Simulation summary

orthorhombic ZnCd<sub>3</sub>Se<sub>2</sub>Te<sub>2</sub> (Amm2)
functional: r2SCAN meta-GGA
computed smallest direct gap: 0.950 eV

rhombohedral cadmium sulfide (CdS) (R3m)
functional: WC
computed smallest direct gap: 0.968 eV
measured: CdS (P63mc): band gap = 2.4 eV (295 K)

CsZn4P3 (#123), -1.2% uniaxial deformation along [001]
functional: HSEsol
computed smallest direct gap: 0.734 eV

rhombohedral CdBiSbTe (R3m)
functional: HSE06 hybrid DFT
computed smallest direct gap: 0.790 eV
hole effective mass m<sub>h</sub>* harmonically averaged over directions: 0.205 m_e

zinc-blende ZnS (F-43m), -3% biaxial strain in the (111) plane, other dimensions held
functional: HSEsol
computed smallest direct gap: 3.429 eV
measured: unstrained ZnS (cubic, F-43m): band gap = 3.68 eV (298 K)

monoclinic CaPtAs<sub>2</sub>O<sub>8</sub> (C2/m), +2% biaxial strain in the (001) plane, other dimensions held
functional: HSE06 hybrid DFT
computed smallest direct gap: 3.367 eV
strain energy: 6.511 meV/atom
direction-averaged in-plane stress σ<sub>ip</sub> (positive for tension): 3.867 GPa

tetragonal scheelite BiVO4 (I41/a)
functional: DD-r2SCANH
computed smallest direct gap: 3.603 eV

K2NiF4-type dicalcium silicate
functional: DD-RSH-CAM
computed smallest direct gap: 8.969 eV

AlSb (F-43m), +2% uniaxial strain along [110], other dimensions held
functional: WC
computed smallest direct gap: 1.142 eV
measured: unstrained AlSb (F-43m): smallest direct gap = 2.22 eV (300 K, optical)

orthorhombic BaMg<sub>2</sub>O<sub>3</sub> (Immm), at 8 GPa
functional: QSGW
computed smallest direct gap: 6.777 eV

hexagonal perovskite Ba<sub>5</sub>Ta<sub>4</sub>O<sub>15</sub>, -0.8% uniaxial strain along [1-100]
functional: HSE06 hybrid DFT
computed smallest direct gap: 4.696 eV
strain energy: 0.587 meV/atom
uniaxial normal stress (compression negative): -1.646 GPa

triclinic Sb<sub>2</sub>SnSe<sub>5</sub> (P1), -1.6% biaxial strain in the (001) plane
functional: evGW@r2SCAN
computed smallest direct gap: 2.675 eV

hexagonal molybdenum dinitride (MoN<sub>2</sub>) (P-6m2), +1.5% biaxial strain in the (0001) plane
functional: M11
computed smallest direct gap: 5.588 eV

wurtzite beryllium oxide (P6<sub>3</sub>mc)
functional: DFT-LDA
computed smallest direct gap: 7.660 eV
measured: band gap = 10.6 eV

triclinic KB<sub>3</sub>S<sub>5</sub> (P1), +2.4% uniaxial strain along [010]
functional: DFT (PBEsol)
computed smallest direct gap: 2.517 eV

hexagonal phosphorus trichloride (PCl<sub>3</sub>) (P6<sub>3</sub>), at 0.5 GPa
functional: HSE06+D3
computed smallest direct gap: 5.312 eV

orthorhombic Sr<sub>3</sub>GeO<sub>4</sub> (Amm2)
functional: GW (G0W0@PBE)
computed smallest direct gap: 3.217 eV

rhombohedral ordered Cd<sub>0.4</sub>Zn<sub>0.6</sub>Se (R3m)
functional: HSE06 hybrid DFT
computed smallest direct gap: 1.749 eV

rhombohedral YKSTe (R3m)
functional: M06
computed smallest direct gap: 3.276 eV

Sn2HfS2Se4 (P3m1)
functional: r2SCAN+D3(BJ)
computed smallest direct gap: 1.267 eV

tetragonal potassium azide (KN<sub>3</sub>) (P4/mmm)
functional: DFT (PBEsol)
computed smallest direct gap: 3.549 eV

monoclinic Sr<sub>2</sub>PbSnO<sub>6</sub> (P2<sub>1</sub>/c), at 4 GPa
functional: HSE12
computed smallest direct gap: 2.964 eV

orthorhombic HfSn<sub>2</sub>GeO<sub>8</sub> (Cmmm)
functional: HSE03
computed smallest direct gap: 3.404 eV

CsKHgTe (F-43m)
functional: mBJ
computed smallest direct gap: 2.899 eV

Sn2GeSi5 (P-42m), +3% uniaxial strain along [110]
functional: HSE06 hybrid DFT
computed smallest direct gap: 0.637 eV

rhombohedral Be<sub>2</sub>Cd<sub>2</sub>HgTe<sub>5</sub> (R3m)
functional: TASK
computed smallest direct gap: 1.392 eV

tetragonal BaIn<sub>2</sub>O<sub>4</sub> (I4<sub>1</sub>/amd)
functional: WC
computed smallest direct gap: 1.808 eV
measured: BaIn2O4 (monoclinic, P21/c): band gap = 2.8 eV (powder, diffuse reflectance)

orthorhombic gallium(III) selenide (Imm2)
functional: DFT-LDA
computed smallest direct gap: 0.559 eV
measured: Ga2Se3 (α, sphalerite, F-43m): smallest direct gap = 2.1 eV

white P (P-1)
functional: HSE06+D3(BJ)
computed smallest direct gap: 3.392 eV
measured: band gap = 1.9 eV (fibrous red phosphorus)

Hg5SSe4 (I-4)
functional: HISS
computed smallest direct gap: 0.223 eV

trigonal SbNO (P3<sub>2</sub>)
functional: AK13
computed smallest direct gap: 2.027 eV

rhombohedral aluminum monotelluride (AlTe) (R-3m), +1.5% biaxial strain in the (0001) plane, other dimensions held
functional: DFT-LDA
computed smallest direct gap: 0.997 eV